formula & space group & experiment & functional & mean atomic volume [Å³/atom] \\
\hline
ScOI (scandium oxyiodide) & C2/m, no. 12 & - & r²SCAN+D3(BJ) & 22.3 \\
LaAg8Te6 & R-3, no. 148 & - & PBEsol & 25.1 \\
ZrTe & P4/nmm & ZrTe (P-6m2): volume 23.68 Å³/atom (diffraction) & PET-MAD-S 1.6+D3(BJ) (machine-learned potential) & 25.3 \\
CrMo2C2 & C2/m, no. 12 & - & r²SCAN & 11.1 \\
anatase-type zirconium oxide & - & ZrO2 (P21/c): volume 11.88 Å³/atom (diffraction) & MACE-MPA-0 (machine-learned potential) & 15.0 \\
Pt4Bi3SbSe4 & Cm & - & r²SCAN & 23.5 \\
Nb & Cccm & Nb (Im-3m): volume 18.07 Å³/atom (diffraction) & PET-OMat-S (machine-learned potential) & 18.8 \\
CaCuSb & P6_3/mmc, no. 194 & volume 23.29 Å³/atom (diffraction) & r²SCAN & 23.4 \\
V2PtSi2 & P4/mbm, no. 127 & - & PBEsol & 13.2 \\
Ta7Si & I4/mmm, no. 139 & - & PBEsol & 17.2 \\
CsNaTlBi & R3m, no. 160 & - & PBEsol & 39.3 \\
PtTeSe2S2 & P1, no. 1 & - & HSE06+D3(BJ) & 21.6 \\